r²SCAN gives Mo4GaPbC2 (P-6m2, hexagonal) (using the Mo4GaGeC2 cell parameters) a DOS within ~0.2 eV of EF of 0.497 states/eV per atom.
When C4H5N3O2 (P1) at ambient pressure is measured, the volume is 9.69 Å³/atom (105 K, diffraction). r²SCAN+D3(BJ) predicts that C4H5N3O2 (P1, triclinic) (at 1 GPa) has a V/N of 9 Å3/atom.
HSE06 predicts that Gd2Pd6In (P-3m1) (+0.75% uniaxial strain along [0001]) has a spin polarization near EF of 3.44 %, a largest local spin magnetic moment μ_spin of 7.098 Bohr magnetons, a strain energy of 0.236 meV/atom and a uniaxial stress (+ tensile, − compressive) of 0.509 GPa.
HISS gives Zr2CoPtCu2Al2 (P-4m2) a V/N of 15 Å3/atom.
PBEsol predicts that MoWCoNi2Si4 (P1, triclinic) has a V/N of 14 Å3/atom.
MACE-MPA-0 (machine-learned potential) gives CoInGe (P4/nmm, tetragonal) (remark: without LO-TO splitting) a highest Γ-point phonon frequency of 201 cm-1.
MACE-MPA-0 (machine-learned potential) gives Co2PtNi9 (P4/mmm, tetragonal) an incompressibility of 222 GPa.
GFN1-xTB (tight binding) predicts that Ge3Si4C3 (R3m, rhombohedral) (ε_[11-20] = +3%, uniaxial) has a DOS within ~0.2 eV of EF of 0.081 states/eV per atom.
MS1 predicts that Mg2AgGaTe3Se (P1, triclinic) has a calculated band gap of 1.4 eV.
r²SCAN predicts that Ru2In3Pb (Fmmm, orthorhombic) has a lattice parameter along the a axis of 6.176 Å, a cell parameter along the b axis of 9.149 Å, a lattice parameter c of 9.178 Å, a density ρ of 9.655 g/cm^3 and a mean nearest-neighbour distance of 2.762 Å.
HSE06+D3(BJ) predicts that Hf3TaS2Te5Se (Pm) (+1.5% biaxial strain in the (010) plane) has a calculated band gap of 0.0 eV.
r²SCAN predicts that Zn2PbS3 (P-3m1, trigonal) has a me* of 0.22 m_0.